First-principles data

Crystal & Symmetry & Case & Method & Remark & Result & experiment \\
\hline
GaSH & P1 & cadmium replacing gallium (Cd$_\text{Ga}$) (site 2 of 2), 1 of 8 replaced & r2SCAN+D3(BJ) & - & cell spin magnetic moment 1 μB; maximum local spin moment 0.106 μB & - \\
(11-20) WNb$_2$TaC$_4$ surface & R3m & 6.3-Å-thick slab & GGA-PBEsol & - & electronic density of states near the Fermi level (within about 0.2 eV) 0.544 states/eV per atom & - \\
(100) Al$_2$Rh$_2$Sr surface & P4/nmm & 6.5-Å-thick slab & LDA & - & WF 3.51 eV & - \\
Tl$_2$PdBr$_5$Cl & I4mm & - & HSE & doubtful: the cell and its end members may not have kept one structure & alloy formation enthalpy from the Fm-3m parent compounds PdTl$_2$Cl$_6$ and PdTl$_2$Br$_6$ 1.285 meV/atom & - \\
Fr3Ag3Sb2 & R-3m & - & r2SCAN+SOC & doubtful & electron band mass 0.47 m_0 & - \\
ZnAs$_2$ (zinc diarsenide) & I4$_1$22 & neutral vacant zinc site (Va$_\text{Zn}$), 24-atom simulation cell, As-rich chemical potentials & GGA-PBEsol & - & formation energy 1.69 eV & - \\
Ta2Mo2CN & P-3m1 & B substituting for C, 1 in 4 & GGA-PBEsol & - & electronic density of states near the Fermi level (within about 0.4 eV) 0.531 states/eV per atom & - \\
Mg$_2$SrN$_2$ & P4mm & copper replacing magnesium (Cu$_\text{Mg}$), 25% Cu doping & PBEsol+D3(BJ) & - & cell spin magnetic moment 1 μB; maximum local spin moment 0.304 μB & - \\
Zr2Ag3 & I4/mmm & Nb substituting for Zr, 1 in 10 & r2SCAN+D3(BJ) & - & energy of substitution 0.85 eV & - \\
TaKN$_2$ & I-42d & neutral vacant tantalum site (Va$_\text{Ta}$), 32-atom cell, chemical potentials of the pure elements & r2SCAN+D3(BJ)-ATM & - & formation energy 14.17 eV & - \\
(10-11) CuCo surface & R-3m & 4.3-Å-thick slab & HISS & doubtful: the cells may be in different spin or electronic states, so their differences needn't come from the stated change & electronic density of states near the Fermi level (within about 0.2 eV) 0.248 states/eV per atom; spin polarization near E$_F$ -9.82 % & - \\
AuAg$_3$Cs$_6$I$_2$ & C2 & - & GGA-PBEsol & doubtful & electron band mass 0.76 m_0 & - \\
Mo$_{13}$Nb$_3$ & Pm-3m & titanium replacing molybdenum (Ti$_\text{Mo}$) (site 3 of 4), 1 of 26 replaced & GGA-PBEsol & - & electronic density of states near the Fermi level (within about 0.4 eV) 0.550 states/eV per atom & - \\
MnAlSi & I4mm & (110) surface, 8.5 Å film & GGA-PBEsol & - & magnetic moment per atom 0.33 μ_B/atom & - \\
SrCuRhSb2 & P4/nmm & - & GGA-PBEsol & - & electronic density of states near the Fermi level (within about 0.2 eV) 0.432 states/eV per atom & - \\
CoZrMg & Cmcm & - & EAM (force field) & doubtful: it relaxed to a cell whose proportions differ from the given one's by over 8% & Hill-averaged shear modulus G$_H$ 37.39 GPa; aggregate Young's modulus Y (VRH) 99.78 GPa; VRH Poisson's ratio 0.334; longitudinal acoustic velocity (polycrystalline average) 5.276 km/s; v$_t$ (polycrystal) 2.633 km/s; Θ$_D$ (elastic) 336.2 K & - \\
(100) InZn$_2$Au$_2$ surface & P4/mbm & 7.8-Å-thick slab & HSE & - & WF 4.45 eV & - \\
Al$_2$Ni$_4$TiSc & P4/mmm & silicon replacing aluminum (Si$_\text{Al}$) (14-fold site), 1 of 8 replaced & r²SCAN & - & cell length a 4.176 Å; unit cell dimension c 5.933 Å; avg. dopant–NN distance (14 neighbors) 2.739 Å; volumetric strain based on volume per atom -0.760 % & - \\
Zn$_2$MgRb$_2$Se$_4$ & C2/m & - & r2SCAN+rVV10 & - & calculated minimum direct band gap 2.581 eV & - \\
alpha-quartz germanium(IV) oxide & - & nickel replacing germanium (Ni$_\text{Ge}$), 11.1% Ni doping & HSE & - & cell length a 5.076 Å; unit cell dimension c 5.699 Å; avg. dopant–NN distance (4 neighbors) 1.777 Å; volumetric strain based on volume per atom 0.408 % & - \\
In$_2$Se (diindium selenide) & P6$_3$/mmc & (0001) surface plane, 11.3-Å-thick slab & LDA & - & WF 3.83 eV & - \\
Sc$_4$Sb$_3$Se & Pmm2 & neutral vacant selenium site (Va$_\text{Se}$), 32-atom supercell & r²SCAN & - & electronic density of states near the Fermi level (within about 0.4 eV) 0.435 states/eV per atom & - \\
Rh$_7$V$_3$ & - & (100)-oriented slab, thickness ≈ 13 Å, indexed as {110} in the underlying cubic cell & GGA-PBEsol & - & WF 4.33 eV & - \\
(110) CuRhTi surface & I4mm & 11.1-Å-thick slab & vdW-DF3-opt2 & - & WF 4.72 eV & - \\
Ru$_3$TaBa$_4$O$_{12}$ & R-3m & neutral vacant barium site (Va$_\text{Ba}$) (site 1 of 2), 40-atom cell, chemical potentials of the pure elements & r²SCAN & - & formation energy 6.60 eV & - \\
Pd$_3$MnMg$_2$ & P-3m1 & - & GGA-PBEsol & not the ground state; without LO-TO splitting & highest optical phonon frequency at Γ 295 cm-1 & - \\
MgIrCuAl & F-43m & - & vdW-DF-C09 & doubtful: the k-mesh, or the interpolation on it, may be too coarse & electronic density of states near the Fermi level (within about 0.4 eV) 0.370 states/eV per atom & - \\
InSn2 & I4/mmm & - & OFR2 & doubtful & Fermi-surface average of v$_F$ 10.72 10⁵ m/s & - \\
(110) Sn$_4$Sr surface & Cmcm & 9.1-Å-thick slab & HSE & - & calculated VBM–CBM gap 0.00 eV & bulk Sn4Sr (Cmcm): band gap 0 eV (a metal, no gap) \\
IrKS$_2$ & R-3m & - & GGA-PBEsol & - & volume 19.5 Å^3/atom & - \\
sudovikovite (platinum(IV) selenide) & - & silver replacing platinum (Ag$_\text{Pt}$), 1 of 9 replaced & rev-vdW-DF2 & - & electronic density of states near the Fermi level (within about 0.4 eV) 0.327 states/eV per atom & - \\
(010) Au$_2$Rb$_4$O surface & C2/m & 10.8-Å-thick slab & GGA-PBEsol & - & calculated VBM–CBM gap 0.78 eV & - \\